[GGA-PBEsol] K3TaBi2O9 (P4/mmm): average volume per atom = 14.1 Å3/atom
[GGA-PBEsol] CoNiSi4 (R-3m): lattice constant a = 3.768 Å, cell parameter along the c axis = 37.07 Å, crystallographic density D_x = 5.026 g/cm³, mean nearest-neighbour distance = 2.281 Å
[GGA-PBEsol] ScPb2TaO6 (Pmm2), -0.5% biaxial strain in the (001) plane: lattice constant a = 3.992 Å, lattice parameter b = 8.075 Å, cell parameter along the c axis = 4.197 Å, crystallographic density D_x = 9.036 g/cm³, mean nearest-neighbour distance = 2.045 Å, minimum first-shell distance around Sc = 1.991 Å
[GGA-PBE] rocksalt ZrN (Fm-3m), under biaxial strain of +3% in the (001) plane, other dimensions fixed: density of states within about 0.2 eV of the Fermi energy = 0.363 states/eV per atom, average Fermi velocity = 9.385 10⁵ m/s, E_strain = 38.65 meV/atom, average in-plane stress (tensile positive) = 15.77 GPa
[GGA-PBE] Cs2AgGaCl6 (P-3m1), +0.8% [0001] uniaxial strain: computed band gap = 2.40 eV
[r²SCAN] CdSnSeTe (Ima2): average volume per atom = 29.3 Å3/atom
[r²SCAN+D3(BJ)] anti-CdCl2-type Cs2O (R-3m): static dielectric constant ε_0 = 11.0
[r²SCAN+D3(BJ)] Bi2As4SeTe8 (Cm): avg. NN distance at the As site (6 neighbors) = 2.913 Å
[GGA-PBE] ordered Cd0.5Zn0.5S (P6_3mc), P3m1 configuration, 50% heteroatomic pairs: energy relative to the P3m1 ordering with 25% unlike pairs = -0.128 meV/atom
[GGA-PBE] Ge2BiSbTe5 (Cm), biaxially strained by +2% in the (010) plane: computed minimum direct band gap = 0.377 eV
[GGA-PBE] bcc Ta: average volume per atom = 18.2 Å3/atom [experiment: volume = 18.06 Å³/atom (diffraction)]
[MACE-MPA-0 (machine-learned potential)] TlPbBr3 (Pm-3m): bulk elastic modulus = 21 GPa
[r²SCAN] B1 HfN, biaxially strained by +1.5% in the (001) plane: average volume per atom = 11.8 Å3/atom [experiment: unstrained HfN (Fm-3m): volume = 11.53 Å³/atom (diffraction)]
[GGA-PBE] cuprite Cu2O, under biaxial strain of +2.4% in the (111) plane, other dimensions fixed: E_strain = 9.768 meV/atom, average in-plane stress (tensile positive) = 4.921 GPa
[GGA-PBE] YInSc2O6 (R32), at 16 GPa: computed minimum direct band gap = 2.390 eV
[GGA-PBEsol] vacancy-ordered double perovskite Rb2SnCl6, +3% strain along [110], no Poisson relaxation (remark: doubtful): directionally averaged hole effective mass (harmonic mean) = 1.540 m0